Computed values

Compound & Space group & Method & Energy of formation [eV/atom] & measured \\
\hline
D022-TiGa$_{3}$ & I4/mmm, No. 139 & r2SCAN & -0.40 & - \\
Y2ScIrC4 & Immm & r2SCAN & -0.50 & - \\
Sn$_{8}$P$_{7}$S & Fm$\bar{3}$m, No. 225 & r2SCAN & -0.04 & - \\
Mg3Pt3Ge2Sb & Imm2 & r2SCAN & -0.66 & - \\
Li$_{9}$Zn$_{2}$P$_{2}$F$_{7}$ & P4/nmm, No. 129 & r2SCAN & -2.38 & - \\
PaFe$_{2}$Si$_{2}$ & I4/mmm, No. 139 & PBE & -0.69 & - \\
AcPd$_{2}$Cd$_{2}$ & I4/mmm, No. 139 & r2SCAN & -0.63 & - \\
MgPd$_{2}$Sn$_{2}$ & P3m1, No. 156 & r2SCAN & -0.54 & - \\
LiBeB & P2$_{1}$/m, No. 11 & r2SCAN & -0.13 & - \\
SiS$_{4}$ & I$\bar{4}$2d, No. 122 & r2SCAN & -0.31 & - \\
BaZnCl$_{4}$ & Pnna, No. 52 & r2SCAN+rVV10 & -2.23 & - \\
NaHF$_{2}$ & R$\bar{3}$m, No. 166 & r2SCAN+rVV10 & -2.41 & formation enthalpy = -920.5 kJ/mol (298.15 K, evaluated thermochemical table) \\
Ti$_{7}$C & P$\bar{3}$m1, No. 164 & r2SCAN & -0.23 & - \\
TiCoP & Pnma, No. 62 & r2SCAN & -1.13 & - \\
MgPd$_{6}$BBi & F$\bar{4}$3m, No. 216 & r2SCAN & -0.40 & - \\
BaCuScTe$_{3}$ & Cmcm, No. 63 & r2SCAN & -1.36 & - \\
BaPdH$_{3}$ & Cmcm, No. 63 & r2SCAN & -0.33 & - \\
Na$_{4}$Ag$_{2}$Se$_{3}$ & Immm, No. 71 & HSE06 & -0.84 & - \\
PdTe5 & P2/m & r2SCAN & -0.13 & - \\
Li$_{2}$Ni$_{3}$O$_{5}$ & C2/m, No. 12 & r2SCAN+U & -1.43 & - \\
TlNb3S6 & P-62m & r2SCAN & -1.20 & - \\
LiTe$_{2}$ & Pa$\bar{3}$, No. 205 & PBE & -0.35 & - \\
neodymium ruthenium silicide NdRu2Si2 & No. 139 & r2SCAN & -0.94 & - \\
BaMg$_{2}$Al$_{2}$N$_{4}$ & C2/m, No. 12 & r2SCAN & -1.21 & - \\